| formula | space group | system | theory | remark | result | experimental value |
|---|---|---|---|---|---|---|
| Pd6Ba3P3Sb2As | Cm, No. 8 | - | DFT (PBEsol) | - | density of states within about 0.4 eV of the Fermi level 0.419 states/eV per atom; energy of mixing from BaPd2PAs and BaPd2PSb in the P4mm structure 5.549 meV/atom | - |
| GeHf3O8 | P-4m2, No. 115 | - | DFT (PBEsol) | - | lattice constant a 6.142 Å; lattice constant c 8.692 Å | - |
| ordered SnS1.5Se0.5 | P3m1, No. 156 | As-on-S substitution (site 3 of 3), 1/12 substitution | PBE+D3(BJ) | - | lattice constant a 3.748 Å; lattice constant c 11.22 Å; mean distance from the doped site to its 3 nearest neighbours 2.692 Å; change in volume per atom -1.979 % | - |
| CoPtO2 | R-3m, No. 166 | - | SevenNet-0 (machine-learned potential) | - | volume 11 Å³ per atom | - |
| cubic perovskite MgRbF3 | Pm-3m, No. 221 | neutral missing Mg atom, 40 atoms/cell | r2SCAN meta-GGA | - | mean outward shift of the defect site's first shell of neighbours 0.131 Å; largest shift of a host atom 0.131 Å | - |
| ordered AlAs0.5Sb0.5 | P1, No. 1 | neutral antisite As on the Sb sublattice (site 3 of 3), 24-atom host supercell, chemical potentials taken from the elemental phases | DFT (PBE) | - | formation energy -0.7 eV | - |
| ordered Zr1.5Ti0.5N | Amm2, No. 38 | - | PET-MAD-S 1.6 (machine-learned potential) | - | formation energy -1.4 eV per atom | - |
| Sc2AlN3 | C2/c | (010) surface, 9.3 Å film | PET-OMat-S (machine-learned potential) | - | surface energy 2.3 J/m² | - |
| Ga2AlSb3 | P3m1 | (11-20) surface, 6.6 Å film | DFT (PBEsol) | doubtful: it includes the strain energy of another functional's geometry | surface energy 0.6 J/m² | - |
| MoSSe | P6_3mc, No. 186 | nanosheet, 3 layers thick | DFT-LDA | doubtful | electron affinity 3.7 eV | - |
| Al3Ga3As4Bi2 | Cm | neutral Ga-on-As antisite (site 2 of 2), 48-atom cell | PBE0 | - | calculated gap between filled and empty levels 0.667 eV; net spin moment of the cell 2 μB; largest spin moment on one atom 0.171 μB | - |
| SnO | Pnma, No. 62 | nanosheet, 2 layers thick | HSE06 hybrid DFT | - | electron affinity 2.8 eV | SnO (P4/nmm): electron affinity 3.8 eV (printed film about 4 nm thick, UPS) |
| Cu2O | Pn-3m | Pb substituting for Cu, 1 in 16 | DFT (PBEsol) | - | lattice constant a 4.331 Å; mean distance from the doped site to its 2 nearest neighbours 2.382 Å; change in volume per atom 5.051 % | - |
| Ba3HfNb2O9 | P4/mmm | neutral Ba vacancy (site 2 of 2), 30-atom cell, from the pure elements | vdW-DF-C09 | doubtful: it includes the strain energy of another functional's geometry | formation energy 4.5 eV | - |
| TiHf2C3 | P-3m1, No. 164 | N-on-C substitution (next to 3 Hf and 3 Ti), 1/12 substitution | DFT (PBE) | - | substitution energy -2.0 eV | - |
| (11-20) YLaO3 surface | P-3m1, No. 164 | 5.7-Å-thick slab | HSE06@PBE | - | calculated smallest direct gap 3.936 eV | - |
| ordered Hf0.5Zr0.5CuSi2 | P4mm, No. 99 | neutral N in an interstitial position, 32 atoms/cell | DFT (PBE) | - | largest shift of a host atom 0.231 Å | - |
| (110) zincblende GaN surface | - | 8.0-Å-thick slab | DFT (PBE) | - | surface energy 1.7 J/m² | - |
| B3As2Sb | P3m1 | neutral Sb-on-As antisite (site 1 of 2), 24-atom cell, from the pure elements | AM05 | doubtful: it includes the strain energy of another functional's geometry | formation energy 1.0 eV | - |
| Sn2Ge2Se3Te | Pm | - | rev-vdW-DF2 | - | mean distance from Se to its 3 nearest neighbours 2.703 Å | - |
| GaS | - | sheet | DFT (PBE) | - | electron affinity 3.7 eV | - |
| (001) rocksalt LaSb surface | - | 12.9-Å-thick slab | DFT (PBE) | - | work function 3.9 eV | - |
| Fe5Ni | Cmmm | (010) surface, 3.9 Å film | DFT (PBE) | - | density of states within about 0.2 eV of the Fermi level 1.099 states/eV per atom; spin polarisation near the Fermi level -60.75 %; largest spin moment on one atom 2.812 μB | - |
| ReHfS2Te2 | Imm2, No. 44 | - | DFT (PBE) | - | volume 25 Å³ per atom | - |
| 4H-CdI2 | - | nanosheet, 3 layers thick | r2SCAN+D3(BJ) | - | ionization potential 6.6 eV | - |
| (110) NiMoSi surface | F-43m, No. 216 | 7.8-Å-thick slab | DFT (PBEsol) | - | work function 4.8 eV | - |
| In4Se3 | Pnnm | (100) surface, 12.1 Å film | DFT (PBE) | doubtful: it includes the strain energy of another functional's geometry | surface energy 0.2 J/m² | - |
| GeBi2Se4 | R3m, No. 160 | Li-on-Ge substitution, 1/4 substitution | rev-vdW-DF2 | doubtful | net spin moment of the cell 0.346 μB; largest spin moment on one atom 0.047 μB | - |
| L10 PtNi | - | - | WC | - | density of states within about 0.2 eV of the Fermi level 1.471 states/eV per atom; mean Fermi velocity 3.286 10⁵ m/s; spin polarisation near the Fermi level -51.04 %; largest spin moment on one atom 0.745 μB | Ni0.5Pt0.5 (alloy, Fm-3m): ordered moment 0.28 μB (for Ni, magnetic diffuse neutron scattering) |
| WAl6O12 | R-3, No. 148 | - | TPSS | doubtful: it includes the strain energy of another functional's geometry | formation energy -2.8 eV per atom | - |
| CoCu2 | I4/mmm | (110) surface, 3.5 Å film | MACE-MPA-0 (machine-learned potential) | - | surface energy 1.6 J/m² | - |
| ordered AsSbSe0.5Te2.5 | Cm, No. 8 | neutral missing As atom (next to 6 Te), 30-atom host supercell, chemical potentials taken from the elemental phases | DFT-LDA | - | formation energy 1.2 eV | - |